Simulation summary

- TaO5P(001) slab (space group P4/n, #85): r2SCAN+rVV10 ionization potential 9.26 eV
- Ge: germanium with 1 B, 1 C and 1 H added, and 2 Ge removed, structure 943d7b: our DFT code (PBEsol) energy from the start 0.55 eV
- ordered Sc0.5Ga0.5N (space group Pmc21, #26): HSE volume 12.8 Å³ per atom
- BiIr2Lu2 (space group I4/mmm, #139): r2SCAN+rVV10 volume 22.9 Å³ per atom
- L12 Ir3Zr(111) slab (space group Pm-3m, #221): GGA-PBE surface energy 2.38 J/m²
- HfO2: polar orthorhombic HfO2 with 1 La, 1 O and 1 Ta added, and 2 Hf removed, in charge state −2, structure be27ce: our DFT code (PBEsol) energy from the start -0.30 eV
- CsCl-type ZnLa: r²SCAN formation energy -0.33 eV per atom [experiment: formation enthalpy = -59.99 kJ/mol (powder, 298 K, solution calorimetry in liquid tin)]
- La2Pd8B (space group Amm2): r²SCAN density 9.69 g/cm³, energy above competing phases 23 meV/atom, cohesive energy 4.92 eV/atom, states at Fermi level 0.37 per eV per atom
- Ge center in Al39Ga9N48 at −1.5% lattice strain: HSE (32% exact exchange) energy over the unstrained binaries 33 meV per cation
- CN on the C face of 3C-SiC(111) at −1% strain: VASP (PBE) (remark: counted from the hydrogen-terminated face) added surface stress -2.96 N/m
- Pt5TaSi(001) slab (space group P4/mmm, #123): RPBE adsorption energy of H by RPBE -0.46 eV
- P-doped ZnTe (10^17 cm⁻³) grown at 400 °C with an anion share of 0.3: VASP (PBEsol) (remark: in holes, at the solubility limit) log10 of the doping limit per cm³ 19.13
- Al4YEu (space group F-43m, #216): the free ion's multiplets free f ion's effective moment at 300 K 7.9 μB
- PtBaP(110) slab (space group P213, #198): r²SCAN surface energy 0.70 J/m²
- 20-micron film of 2H BP doped to a level of 4 x 10^15 per cm³: VASP (PBE) breakdown voltage 505 V, peak field at breakdown 0.900 MV/cm, field at which electrons ionise 10⁴ times per cm 1.13 MV/cm
- tetragonal YOCl (space group P4/nmm), ion: Cu, by: interstitial, directions: 1: r2SCAN (on a learned potential's structures, which DFT didn't relax again where its forces were small, with any size correction from that potential's own relaxations) migration barrier for interstitial Cu 0.74 eV
- Pd2Li3H3 (space group I4/mmm, #139): r²SCAN volume 9.9 Å³ per atom
- Zr3ICl2 (space group C2/m, #12): vdW-DF-cx net magnetic moment 0.00 μB per atom
- Na-doped SnSe (10^16.3 cm⁻³) grown at 300 °C with an anion share of 1: VASP (PBEsol) log10 of the holes per cm³ 19.51, supersaturation -0.607 eV
- CuInSe2 with 5% CuGaSe2, doped with 10^15 cm⁻³ Li, grown at 350 °C with anion share 1 and copper share 0.8: HSE (33% exact exchange) defect energies with mass action log10 of the holes per cm³ 17.79, log10 of the compensating charge per cm³ 12.97, supersaturation -0.829 eV
- Zn2La (space group Fd-3m, #227): DFT-LDA volume 19.3 Å³ per atom [experiment: Zn2La (Imma): volume = 23.00 Å³/atom (diffraction)]
- Al8HgAs9(100) slab (space group I-4m2, #119): r²SCAN surface energy 0.75 J/m²
- OV⁰ in 3C-SiC at (+0.2, +0.2, −1)% strain: our DFT code (r2SCAN) zero-phonon line 1.419 eV, radiative lifetime 22.2 ns, Stark dipole along z -1.47 D
- InCu2Tb2(201) slab (space group P4/mbm, #127): RPBE adsorption energy of H by RPBE -0.59 eV, adsorption energy of CH3 by RPBE 0.44 eV, adsorption energy of H less that of CH3 by RPBE -1.03 eV